DFT results

* ordered W₀.₅Mo₀.₅GeSi [P4mm]: LAK (remark: doubtful: it includes the strain energy of another functional's geometry) E_form -0.07 eV/atom
* Li7Mn4CoO12 [C2], -1% biaxial strain in the (001) plane: PBEsol (remark: not the ground state) highest spin moment of any atom 3.393 μB, elastic strain energy 1.912 meV per atom, avg. in-plane stress (+ = tension) -3.239 GPa
* Cs2PtC2 [P-3m1]: PBEsol density 5.707 g/cm3, mean nearest-neighbour distance 2.214 Å, unit-cell parameter a 5.598 Å, cell parameter along the c axis 5.198 Å, ⟨d_NN⟩ (Cs site, 3-fold coordination) 3.279 Å [expt.: a = 5.63, c = 5.229 Å (diffraction)]
* CoZnTe2 [P-4m2], +3% biaxial strain in the (001) plane: PBEsol cell volume per atom 26.0 Å³/atom
* GeSi₂N₄ [Pm], at p = 1.5 GPa: PBEsol directionally averaged hole effective mass (harmonic mean) 1.155 m0
* ordered W₀.₇₅Mo₀.₂₅S₂ [P-6m2], [1-100]–[0001] shear strain: +2.25%: SevenNet-0+D3(BJ) (machine-learned potential) elastic strain energy 0.405 meV per atom, shear stress τ 0.320 GPa
* In₄GaAlN₆ [P3m1], +2% uniaxial deformation along [11-20]: HSE06@PBE theoretical energy gap 1.29 eV
* Ge₁₁Sn [Cm]: PBE (remark: doubtful) electronic density of states near the Fermi level (within about 0.4 eV) 0.070 states/eV per atom
* HfWSn₂O₈ [Pmmm], keeping the HfWTi₂O₈ lattice: PBEsol electronic density of states near the Fermi level (within about 0.4 eV) 0.301 states/eV per atom
* rock-salt TiN [Fm-3m]: r2SCAN cell volume per atom 9.5 Å³/atom [expt.: volume = 9.49 Å³/atom (diffraction)]
* ClF₃ [Cmc2₁]: rev-vdW-DF2 theoretical E_g^dir 2.657 eV
* Pt₄GeV [P-6m2], (0001) biaxial strain, ε = -2.4%: MACE-MPA-0 (machine-learned potential) elastic strain energy 18.98 meV per atom, avg. in-plane stress (+ = tension) -8.231 GPa
* InSbTe3, sheet, +1.6% biaxial strain in its plane: PBEsol theoretical E_g^dir 1.022 eV
* ordered Mg₀.₁₂₅Cd₀.₃₇₅Zn₀.₅O [Cm]: PBEsol cell volume per atom 13.2 Å³/atom
* hexagonal NaW₃O₉ [P6/mmm]: PET-OMAD-S (machine-learned potential) cell volume per atom 13.9 Å³/atom
* rocksalt LiCl [Fm-3m], (001) biaxial strain, ε = +2%: r2SCAN theoretical energy gap 7.30 eV [expt.: unstrained LiCl (rock salt, Fm-3m): band gap = 9.4 eV (mostly low-temperature values)]
* RuSi [F-43m]: r2SCAN E_form 0.26 eV/atom [expt.: RuSi (phase not stated): formation enthalpy = -67 kJ/mol (298 K)]
* α-Sn: CHGNet 0.3.0 (machine-learned potential) elastic stiffness constant C11 38.14 GPa, elastic stiffness constant C12 44.76 GPa, elastic stiffness constant C44 -9.76 GPa [expt.: C11 = 69 GPa (gray tin, 300 K), C12 = 29.3 GPa (semiconducting form), C44 = 32 GPa (inelastic neutron scattering data)]
* KBiHf₂O₆ [Pmm2], +1.5% uniaxial deformation along [100]: PBEsol cell volume per atom 14.0 Å³/atom
* InCuSn₂ [P-6m2]: PBEsol E_form 0.02 eV/atom
* HfSi3O8 [C2]: PBE cell volume per atom 18.3 Å³/atom
* GaVCGe [P3m1], at 4.5 GPa: PBEsol (remark: doubtful) unit-cell parameter a 3.070 Å, cell parameter along the c axis 14.19 Å, maximum distance from C to its first-shell neighbors 2.000 Å, volumetric strain -6.770 %
* ordered CdSe₀.₅Te₀.₅ [C222], C222 ordered phase: PBE+D3 cell volume per atom 31.7 Å³/atom
* TiMo3S4Se4 [Pmm2], +2% biaxial strain in the (010) plane: r²SCAN+rVV10 elastic strain energy 10.50 meV per atom, avg. in-plane stress (+ = tension) 4.360 GPa
* ordered Mg₀.₄Zn₀.₆O [Immm], at p = 4 GPa: PBE unit-cell parameter a 2.902 Å, lattice parameter b 4.426 Å, cell parameter along the c axis 16.77 Å, density 5.005 g/cm3, mean nearest-neighbour distance 1.972 Å, ⟨d_NN⟩ (Mg site, 8-fold coordination) 2.429 Å
* ordered Zr₀.₂₅Ti₀.₇₅O₂ [P-4m2]: HSE06 theoretical energy gap 3.57 eV
* Au [Fm-3m]: PBEsol elastic stiffness constant C44 37.15 GPa, polycrystalline Poisson's ratio ν (Hill average) 0.432, longitudinal wave speed c_L in a polycrystal 3.312 km/s, shear sound speed (polycrystalline) 1.144 km/s, elastic Debye temperature θ_D 150.4 K [expt.: C44 = 42 GPa (fcc), Poisson's ratio = 0.42 (fcc, as drawn), longitudinal speed of sound = 3.24 km/s (polycrystal, 295 K), transverse speed of sound = 1200 m/s (293 K, hard-drawn), Debye temperature = 175 K (Bloch-Grüneisen fit to resistivity)]
* Nb₂SC MAX phase [P6₃/mmc]: LDA (remark: doubtful: it includes the strain energy of another functional's geometry) E_form -1.05 eV/atom
* Mg2ZnHgSTe3 [Pmm2], +1% biaxial strain in the (001) plane: r2SCAN average electron effective mass 0.15 m0
* Ti₄Al₂CN [P-3m1]: MACE-MPA-0 (machine-learned potential) cell volume per atom 13.5 Å³/atom
* HgZnS2 [P3m1], +2% biaxial strain in the (11-20) plane, other dimensions held: PBEsol elastic strain energy 7.985 meV per atom, avg. in-plane stress (+ = tension) 2.896 GPa
* ordered Mg₀.₇₅Cd₀.₂₅O [Pm-3m]: MACE-MPA-0 (machine-learned potential) G_Hill 78.45 GPa, Young's modulus E in the Hill approximation 198.5 GPa, elastic stiffness constant C11 224.9 GPa, elastic stiffness constant C12 99.15 GPa, elastic stiffness constant C44 90.95 GPa, polycrystalline Poisson's ratio ν (Hill average) 0.265